Task: estimate the PBE result for tetragonal ordered Hf0.25Zr0.5Ti0.25O2 in P-42m.
Answer: static dielectric constant 32.5

Task: estimate the PET-OMAD-S (machine-learned potential) result for a neutral vacancy on the palladium sublattice (V_Pd) (4-fold site) in trigonal dipalladium silicide in P31m (27-atom host supercell, Pd-rich regime).
Answer: defect formation energy 1.67 eV

Q: What does PBE+D3(BJ) give for orthorhombic antimony selenide iodide in Pnma?
A: The unit-cell parameter a is 8.622 Å, the cell parameter along the b axis is 4.110 Å and the c-axis lattice parameter is 10.41 Å.
As measured, it has a = 8.698, b = 4.127, c = 10.412 Å (structure determination, on the paper's own axes).

Q: What does PBEsol give for monoclinic Sc2Ga2SiO8 in C2/m?
A: The unit-cell parameter a is 11.57 Å, the cell parameter along the b axis is 2.948 Å, the c-axis lattice parameter is 9.727 Å, the volumetric mass density is 4.633 g/cm3, the mean nearest-neighbour distance is 1.881 Å and the lattice parameter β (conventional cell) is 123.6 deg.

Q: What does HSE06@PBE give for Zr3Ge3N8 in R-3m?
A: The calculated widest DOS gap near the Fermi level EF is 2.404 eV and the calculated ε(lowest unoccupied) − ε(highest occupied) is 2.404 eV.

Q: What does PBEsol give for W3Ge2Si4 in C2/m?
A: The K0 is 218 GPa.

Task: estimate the HSE06@PBE result for rhombohedral ordered Ga0.5Al0.5Sb in R3m.
Answer: calculated E_gap 1.02 eV

Q: What does PBE give for a neutral Al interstitial in Al in Fm-3m (27-atom cell) (remark: doubtful: the k-mesh, or the interpolation on it, may be too coarse)?
A: The DOS near EF (about ±0.4 eV) is 0.463 states/eV per atom.